DFT results

[GGA-PBEsol] Li2InAl (Fm-3m): average volume per atom = 16.8 Å3/atom
[GGA-PBEsol] Sc₂PbS₄ (Pnma), (001) plane strained biaxially by +2.4%: average volume per atom = 21.5 Å3/atom; vs measured: unstrained Sc2PbS4 (Pnma): volume = 21.40 Å³/atom (diffraction)
[SevenNet-l3i5 (machine-learned potential)] Al (Fm-3m), at 4 GPa: average volume per atom = 15.7 Å3/atom; vs measured: Al (Fm-3m) at ambient pressure: volume = 16.41 Å³/atom (diffraction)
[GGA-PBEsol] γ-nickel: average volume per atom = 10.4 Å3/atom; vs measured: volume = 10.94 Å³/atom (293 K, diffraction)
[LDA] CuO (cupric oxide) (P6₃/mmc), P = 1 GPa: average volume per atom = 11.5 Å3/atom; vs measured: CuO (C2/c) at ambient pressure: volume = 10.13 Å³/atom (diffraction)
[GGA-PBE] SrSnNbTiO₆ (F4̄3m), (001) plane strained biaxially by +1.5%: average volume per atom = 13.1 Å3/atom
[SevenNet-l3i5 (machine-learned potential)] Ag₃Sn (P6̄m2), P = 10 GPa: average volume per atom = 18.3 Å3/atom; vs measured: Ag3Sn (Pmmn) at ambient pressure: volume = 18.49 Å³/atom (diffraction)
[PET-OMat-S (machine-learned potential)] Co₂P (dicobalt phosphide) (Fm3̄m), (001) plane strained biaxially by +1.5%: average volume per atom = 11.7 Å3/atom; vs measured: unstrained Co2P (Pnma): volume = 10.92 Å³/atom (diffraction)